Calculated properties

Crystal; Symmetry; Case; expt.; Method; Remark; Result
calcium titanium oxide CaTiO3; #127; -; CaTiO3 (perovskite, Pnma): refractive index = 2.34 (natural mineral); GGA-PBEsol; -; "onset energy of strong light absorption (abs. coeff. 10/μm) 2.671 eV; reflectivity at 589 nm 23.36 %; index of refraction at 589 nm 2.871; extinction coefficient at 589 nm 0.005; index of refraction at 193 nm 2.155; extinction coefficient at 193 nm 0.987"
ullmannite-type IrBiS; -; uniaxial strain ε = -1.2% along [001]; -; PET-OMat-S (machine-learned potential); -; "energy relative to the unstrained structure 1.879 meV atom⁻¹; longitudinal stress in uniaxial tension (+) or compression (−) -2.540 GPa"
calcium antimonide CaSb; #194; +4.5% biaxial strain parallel to (0001), zero out-of-plane strain; -; r²SCAN; doubtful: the k-mesh, or the interpolation on it, may be too coarse; "mean NN distance 3.303 angstrom; distance from calcium to the closest atom in its first coordination shell 3.324 angstrom; longest Ca bond length in the first coordination shell 3.324 angstrom"
Mg3BN3; #123; uniaxial strain ε = +0.5% along [001]; -; PET-OMat-S (machine-learned potential); -; "energy relative to the unstrained structure 0.169 meV atom⁻¹; longitudinal stress in uniaxial tension (+) or compression (−) 1.003 GPa"
intermetallic AgCeCu2; #194; using the MgCeCu2 cell parameters; -; MS1; doubtful: the average over energy may be far from the value at the Fermi level itself, and can even change the other way; mean density of states in a window of roughly ±0.2 eV centred on E_F 1.513 states/eV per atom
double perovskite Sr2YTaO6; -; 4 GPa; Sr2YTaO6 (P21/c) at ambient pressure: optical gap = 4.7 eV (at room temperature, from the onset of optical absorption); GGA-PBEsol; -; theoretical smallest direct gap 3.958 eV
TiNb; Pmm2; -; -; HISS; doubtful: it relaxed to a cell whose proportions differ from the given one's by over 8%; mean atomic volume 17.7 A^3/atom
intermetallic Rh6PdCu; #5; -; -; OFR2; doubtful: it includes the strain energy of another functional's geometry; relative energy vs. the C2/m ordering with 50% heteroatomic pairs -0.202 meV atom⁻¹
Ba4Rh2AgAuN2; #139; -; -; r²SCAN; -; "a 8.122 angstrom; lattice constant c 7.608 angstrom; mass per unit volume 7.199 g/cm³; mean NN distance 2.598 angstrom"
cadmium iodide CdI3; #5; +1.6% (100) biaxial strain; -; DD-r²SCANH; -; "onset energy of strong light absorption (abs. coeff. 10/μm) 3.823 eV; reflectivity at 589 nm 12.81 %; index of refraction at 589 nm 2.115; extinction coefficient at 589 nm 0.000; index of refraction at 193 nm 1.802; extinction coefficient at 193 nm 0.853"
barium zirconium tin oxide BaZrSnO5; #15; -; -; rigid-ion Morse (force field); -; softest optical mode frequency at q = 0 (negative if unstable) 26.38 cm^-1
cubic Hf3N4; #220; -; -; GLLB-SC; -; hole effective mass (harmonic mean over directions) 0.558 m_0
zinc tin oxide ZnSnO3; #167; -; ZnSnO3 (R-3): optical gap = 3.7 eV (at an unstated temperature, by optical absorption); HSE; -; "theoretical smallest direct gap 3.145 eV; hole effective mass (harmonic mean over directions) 2.461 m_0"
GeC; #194; -; -; N12; doubtful: it includes the strain energy of another functional's geometry; enthalpy of formation 0.80 eV atom⁻¹
cadmium zinc selenide Cd3ZnSe4; #215; -; -; GGA-PBEsol; -; mean atomic volume 26.7 A^3/atom
B6Bi; #166; -; -; GGA-PBEsol; -; elastic-constant Debye temperature T_D 667.8 K
Mg3NbIr4; I41/amd; -; -; r²SCAN; -; mean atomic volume 15.0 A^3/atom
lanthanum copper oxide LaCuO3; #167; +1% (0001) biaxial strain; -; PBEsol+DMFT; -; "largest screened d-shell local moment in the paramagnetic phase 0.113 μB; largest unscreened (instantaneous) d-shell local moment 0.939 μB; QP mass enhancement 1.326"
barium indium gallium oxide Ba2InGaO5; #8; +0.5% (001) biaxial strain; -; GGA-PBEsol; -; theoretical smallest direct gap 2.120 eV
Pd; #225; -; volume = 14.75 Å³/atom (diffraction); DFT-LDA; -; mean atomic volume 14.2 A^3/atom
barium nickel fluoride Ba2NiF6; #164; -; -; PBEsol+U; -; magnetic moment 0.22 μB per atom
indium tantalum niobium oxide In2TaNbO8; #3; +2.4% (010) biaxial strain; -; PET-MAD-S 1.6 (machine-learned potential); -; "energy relative to the unstrained structure 12.44 meV atom⁻¹; average in-plane stress (tensile positive) 6.849 GPa"
GaAl5P5As; #156; -; -; HSE; -; CBM effective mass 0.32 m_0
Pb4Ge7C5; #6; -; -; SOGGA; doubtful: it includes the strain energy of another functional's geometry; enthalpy of formation 0.62 eV atom⁻¹
χ-WCo3; -; -; volume = 11.69 Å³/atom (diffraction); PET-OMat-S (machine-learned potential); -; mean atomic volume 11.5 A^3/atom
intermetallic SrIrNi; #74; uniaxial strain ε = +0.8% along [100]; -; r²SCAN; -; "mean density of states in a window of roughly ±0.2 eV centred on E_F 0.701 states/eV per atom; energy relative to the unstrained structure 0.616 meV atom⁻¹; longitudinal stress in uniaxial tension (+) or compression (−) 1.036 GPa"
intermetallic MnPdNiGa; #119; +1% (001) biaxial strain; -; GGA-PBEsol; -; strain perpendicular to the (001) plane -1.309 %
SrMnSn3; Pm-3m; on the lattice of SrMnGa3; -; GGA-PBEsol; -; magnetic moment 0.31 μB per atom
B3AlSb3As; #25; -; -; PET-OMat-S (machine-learned potential); -; mean atomic volume 19.8 A^3/atom
GeGaBiSe; P3m1; -; -; SCAN; -; CBM effective mass 0.19 m_0
intermetallic Sr2ZnAg4Ga3; #115; using the Sr2MgAg4Ga3 cell parameters; -; GGA-PBEsol; -; "reflectivity at 589 nm 77.35 %; index of refraction at 589 nm 1.067; extinction coefficient at 589 nm 3.818; index of refraction at 193 nm 0.825; extinction coefficient at 193 nm 1.617"
tantalum vanadium silicide TaV2Si6; #21; 5 GPa; -; MACE-MPA-0 (machine-learned potential); -; mean atomic volume 13.0 A^3/atom